Volume: theory against experiment

Ni(NO3)2 (Pa-3): experiment: 10.85 Å³/atom (diffraction) | calculated: SevenNet-l3i5 (machine-learned potential) 11.88 Å³/atom; r2SCAN+U+rVV10 11.06 Å³/atom; DFT-PBEsol 11.04 Å³/atom; r2SCAN+U 11.3 Å³/atom
C5H5NCl2 (P21/m): experiment: 12.09 Å³/atom (173 K, diffraction) | calculated: r2SCAN+rVV10 11.59 Å³/atom
C8H5FO4 (P21/m): experiment: 10.71 Å³/atom (297 K, diffraction) | calculated: r2SCAN+rVV10 9.85 Å³/atom
C10H6N2O4 (P-1): experiment: 10.78 Å³/atom (diffraction) | calculated: r2SCAN+D4 10.04 Å³/atom; optPBE-vdW 10.29 Å³/atom; PET-OMat-S+D3(BJ) (machine-learned potential) 9.752 Å³/atom; r2SCAN+rVV10 9.75 Å³/atom; HSE06+D3(BJ) 10.45 Å³/atom; rVV10 9.948 Å³/atom; DFT (LDA) 9.146 Å³/atom; r2SCAN+D3(BJ) 9.95 Å³/atom
B17H17S2 (P-1): experiment: 9.84 Å³/atom (150 K, diffraction) | calculated: r2SCAN+rVV10 9.48 Å³/atom
C6H10Cl2N4 (P21/c): experiment: 11.16 Å³/atom (100 K, diffraction); 10.01 Å³/atom (150 K, diffraction) | calculated: r2SCAN+rVV10 9.68 Å³/atom
Bi2(SeO3)2(SeO4) (C2/c): experiment: 14.59 Å³/atom (173 K, diffraction) | calculated: r2SCAN+rVV10 14.49 Å³/atom; DFT-HSE06 15.61 Å³/atom; DFT-r2SCAN 15.02 Å³/atom; r2SCANh 14.98 Å³/atom; PET-MAD-S 1.6 (machine-learned potential) 14.94 Å³/atom; HSEsol 14.72 Å³/atom; DFT-PBE 16 Å³/atom; DFT-PBEsol 14.71 Å³/atom
Li6Eu5Sn9 (Cmcm): experiment: 26.21 Å³/atom (293 K, diffraction) | calculated: DFT-r2SCAN 26.03 Å³/atom
PrSn3 (Pm-3m): experiment: 26.37 Å³/atom (diffraction) | calculated: DFT-PBE 27.7 Å³/atom; r2SCAN+rVV10 26.85 Å³/atom; DFT-r2SCAN 27.3 Å³/atom; DFT-PBEsol 26.29 Å³/atom; DFT (LDA) 25.59 Å³/atom
MnCl2·4H2O (P21/c): experiment: 10.82 Å³/atom (293 K, diffraction) | calculated: r2SCAN+U+rVV10 10.22 Å³/atom
Nd2MoO4(SeO3)2 (P-1): experiment: 14.46 Å³/atom (293 K, diffraction) | calculated: DFT-r2SCAN 14.62 Å³/atom
Mg3BeAl8O16 (P63mc): experiment: 9.17 Å³/atom (diffraction) | calculated: DFT-r2SCAN 9.14 Å³/atom